Task: estimate the DFT-LDA result for GeSn₄S₂Te₃ (I4mm) (at a pressure of 1 GPa).
Answer: mean atomic volume 26.7 Å^3/atom

Q: What does DFT (PBEsol) give for Sn₃Mn₆ScSi₃ (P6̄m2) (under biaxial strain of +1.2% in the (0001) plane)?
A: The mean atomic volume is 15.0 Å^3/atom.

Q: What does DFT-LDA give for Ti4TaNb2Al9 (Pmmm)?
A: The mean atomic volume is 15.6 Å^3/atom.

Q: What does PBE+D3(BJ) give for ReTaS₂Te₂ (P6̄m2)?
A: The mean atomic volume is 20.0 Å^3/atom.

Task: estimate the rev-vdW-DF2 result for W₂S₃Se (P6̄m2) (P6̄m2 ordering, 15% unlike pairs).
Answer: mean atomic volume 18.7 Å^3/atom

Task: estimate the rev-vdW-DF2 result for MgCdSn2Se4 (P2/m).
Answer: mean atomic volume 24.8 Å^3/atom

Task: estimate the DFT (PBEsol) result for CuNi₂Co₂ (R3̄m).
Answer: mean atomic volume 10.6 Å^3/atom

Q: What does PET-OMat-S (machine-learned potential) give for CdZn2O3 (I-4m2)?
A: The mean atomic volume is 13.8 Å^3/atom.

Q: What does DFT-LDA give for TaNb3N4 (P3m1) (at 9 GPa)?
A: The mean atomic volume is 10.2 Å^3/atom.

Q: What does SevenNet-l3i5+D3(BJ) (machine-learned potential) give for TiSiO4 (R-3m)?
A: The mean atomic volume is 20.5 Å^3/atom.

Task: estimate the PET-OMat-S+D3(BJ) (machine-learned potential) result for In2Ga2Se3Te (P3m1) (-4.5% biaxial strain in the (0001) plane).
Answer: mean atomic volume 26.4 Å^3/atom

Q: What does PET-OMAD-S (machine-learned potential) give for Zr₄C₃N (R3̄m) (under biaxial strain of -0.75% in the (0001) plane)?
A: The mean atomic volume is 12.4 Å^3/atom.

Q: What does PBE+D3(BJ) give for Ga₂In₄N₃As₃ (Cm)?
A: The mean atomic volume is 19.9 Å^3/atom.

Task: estimate the PET-OMat-S (machine-learned potential) result for MoTa₄C₅ (R3̄m).
Answer: mean atomic volume 11.1 Å^3/atom

Q: What does DFT (PBE) give for Zn₃Mn (P4/mmm)?
A: The mean atomic volume is 13.8 Å^3/atom.
In the lab, Zn3Mn (Pm-3m) shows a volume of 14.38 Å³/atom (diffraction).

Task: estimate the MACE-MPA-0 (machine-learned potential) result for Ge2N2O (Cmc21) (-1.5% uniaxial strain along [001]).
Answer: mean atomic volume 14.0 Å^3/atom
In experiments on unstrained Ge2N2O (Cmc21), the volume is 13.68 Å³/atom (diffraction).

Q: What does DFT (PBEsol) give for Al₃As₂Sb (P3m1)?
A: The mean atomic volume is 25.2 Å^3/atom.

Q: What does MACE-MPA-0 (machine-learned potential) give for HgBi2O6 (P42/mnm)?
A: The mean atomic volume is 15.0 Å^3/atom.

Q: What does r2SCAN meta-GGA give for Al₃CuPt (P3m1)?
A: The mean atomic volume is 15.4 Å^3/atom.

Q: What does DFT (PBEsol) give for Hg₂SSe (P3m1) (under biaxial strain of -2.4% in the (0001) plane)?
A: The mean atomic volume is 26.6 Å^3/atom.

Q: What does DFT-LDA give for AlGa₃Sb₃As (Amm2) (under biaxial strain of -1.2% in the (001) plane)?
A: The mean atomic volume is 26.4 Å^3/atom.

Q: What does PET-MAD-S 1.6 (machine-learned potential) give for B8N7P (Pm) (-0.8% uniaxial strain along [010])?
A: The mean atomic volume is 6.5 Å^3/atom.

Task: estimate the DFT (PBEsol) result for Mo₂W (C2/m).
Answer: mean atomic volume 15.4 Å^3/atom

Task: estimate the SevenNet-0 (machine-learned potential) result for InPS₄ (I4̄) (under biaxial strain of +1% in the (001) plane).
Answer: mean atomic volume 25.9 Å^3/atom
When unstrained InPS4 (I-4) is measured, the volume is 23.87 Å³/atom (diffraction).